{"compound": "thallium(I) arsenate (Tl3AsO4)", "space_group": "P63, no. 173", "method": "DFT-r2SCAN", "volume [A^3/atom]": 21.5}
{"compound": "Cs2KBiF6", "space_group": "Fm-3m", "method": "DFT-HSE06", "volume [A^3/atom]": 22.7, "experimental value": "volume 21.83 Å³/atom (diffraction)"}
{"compound": "molybdenum dihydride (MoH2)", "space_group": "P63mc, no. 186", "method": "DFT-PBE", "volume [A^3/atom]": 7.0}
{"compound": "Ba2MgSi", "space_group": "P4/nmm, no. 129", "method": "DFT-r2SCAN", "volume [A^3/atom]": 37.2}
{"compound": "potassium nitrite (KNO2)", "space_group": "Cm, no. 8", "method": "DFT-r2SCAN", "volume [A^3/atom]": 18.1, "experimental value": "volume 18.41 Å³/atom (diffraction)"}
{"compound": "Ca2YbGa2H2", "space_group": "I4/mmm, no. 139", "method": "DFT-PBE", "volume [A^3/atom]": 19.6}
{"compound": "ordered TlI1.5Br0.5", "space_group": "I4mm, no. 107", "method": "r2SCAN+rVV10", "volume [A^3/atom]": 40.0}
{"compound": "HT-cuprous cyanide", "space_group": "R3m, no. 160", "method": "DFT-r2SCAN", "volume [A^3/atom]": 16.3}